We ran DFT (r2SCAN) on orthorhombic Al1 In1 P1 Sb1 in Pmm2 (ε_[001] = +2.4%, uniaxial) and found that its energy relative to the unstrained structure is 3.038 meV per atom and its longitudinal stress in uniaxial tension (+) or compression (−) is 1.528 GPa.
When sulvanite-type copper tantalum selenide (ε_[111] = +2.4%, uniaxial) is calculated with DFT (r2SCAN), the a-axis length is 5.689 Å, the D_calc is 6.203 g/cm^3, the mean nearest-neighbor separation is 2.443 Å, the minimum first-shell distance around Se is 2.442 Å, the longest center-to-vertex distance in the Se coordination polyhedron is 2.471 Å and the mean transverse normal strain is -0.614 %. In experiments on unstrained Cu3TaSe4 (P-43m), a = 5.664 Å (powder).
When AlSb in Pmmn (-0.8% biaxial strain in the (100) plane) is calculated with DFT (PBE), the electronic density of states near the Fermi level (within about 0.2 eV) is 0.490 states/eV per atom, the mean Fermi speed is 7.205 10⁵ m/s, the energy relative to the unstrained structure is 0.842 meV per atom and the average in-plane stress (tensile positive) is -0.779 GPa.
We ran PBE+D3 on cubic Ca1 O6 Sn2 Sr1 in Fm-3m (at 5 GPa) and found that its calculated Eg (direct) is 1.207 eV.
When 3R-silver chromite is calculated with DFT (r2SCAN), the volume per atom is 12.0 Å^3/atom. Experiment gives it a volume of 11.90 Å³/atom (diffraction).
When orthorhombic Cu2 K1 Se4 V1 in Ama2 (ε_biax = -3% in the (100) plane) is calculated with MACE-MPA-0 (machine-learned potential), the energy relative to the unstrained structure is 6.910 meV per atom and the average in-plane stress (tensile positive) is -1.499 GPa.
We ran DFT (PBE) on hexagonal silica (SiO2) in P6_222 ([11-20]–[1-100] shear strain: +1.5%) and found that its mean nearest-neighbor separation is 1.623 Å, its minimum first-shell distance around Si is 1.622 Å and its longest center-to-vertex distance in the Si coordination polyhedron is 1.625 Å.
We ran DFT (r2SCAN) on orthorhombic Ca2 Ge2 Mg1 Sr1 in Pmn2_1 and found that its calculated E_gap is 0.22 eV.
When tetragonal Bi4 Ca1 Cu2 Sr1 in P4mm is calculated with rSCAN (remark: doubtful: it includes the strain energy of another functional's geometry), the formation energy per atom is -0.41 eV per atom.
When awaruite (Ni3Fe) (at 7.5 GPa) is calculated with MACE-MPA-0 (machine-learned potential), the volume per atom is 10.8 Å^3/atom. In experiments on Ni3Fe (Pm-3m) at ambient pressure, the volume is 11.14 Å³/atom (diffraction).
We ran PBE+D3(BJ) on 1T-HfS2 in P-3m1 and found that its calculated Eg (direct) is 1.785 eV.
We ran DFT (PBE) on cubic Al1 Nb1 Ru2 in Fm-3m and found that its volume per atom is 14.8 Å^3/atom. Measurements on it find a volume of 14.43 Å³/atom (diffraction).
When an ultrathin sheet of copper indium diselenide (CuInSe2) (with the lattice vectors of CuInTe2) is calculated with DFT (PBEsol), the IP is 5.31 eV.
We ran DFT (PBEsol) on orthorhombic Nb1 Ta1 W2 in Pmmm and found that its lowest Γ-point phonon frequency excluding acoustic modes (imaginary reported as negative) is 146.1 cm-1.
When tetragonal Cd3 Mg5 S8 in P-4 (ε_[100] = +1%, uniaxial) is calculated with DFT (PBEsol), the volume per atom is 23.4 Å^3/atom.
When tetragonal C1 N1 Nb2 in P4/mmm (ε_[100] = +4.5%, uniaxial) is calculated with DFT-LDA, the electronic density of states near the Fermi level (within about 0.2 eV) is 0.463 states/eV per atom and the mean Fermi speed is 7.574 10⁵ m/s.
We ran hybrid DFT (HSE06) on tetragonal O6 Pb2 Sn1 Zr1 in P4/mmm and found that its calculated E_gap is 3.52 eV.
When orthorhombic Au2 F5 Ni1 in Cmcm is calculated with PBE+U, the formation energy per atom is -1.38 eV per atom.
When PtTe2 in P-3m1 is calculated with PBE+D3(BJ), the volume per atom is 24.1 Å^3/atom. When PtTe2 (P-3m1) is measured, the volume is 24.43 Å³/atom (diffraction).
When SnGe9 in Imm2 is calculated with DFT (PBE), the formation energy per atom is 0.02 eV per atom.
We ran PBE+U on GdCu5In in Pnma and found that its largest atomic spin magnetic moment is 6.930 μ_B.
When monoclinic Re1 S4 W1 in P2_1/m (at 1 GPa) is calculated with DFT-LDA, the calculated E_gap is 0.00 eV.
When trigonal cesium scandium molybdate (CsScMo2O8) in P-3m1 (ε_[1-100] = -1%, uniaxial) is calculated with CHGNet 0.3.0 (machine-learned potential), the volume per atom is 21.2 Å^3/atom.
We ran DFT (PBE) on tetragonal F2 H1 Y1 in P4/mmm and found that its D_calc is 2.600 g/cm^3, its mean nearest-neighbor separation is 2.163 Å, its a-axis length is 4.366 Å, its cell parameter along the c axis is 4.285 Å and its mean bond length between the Y site and its 6 nearest neighbours is 2.170 Å.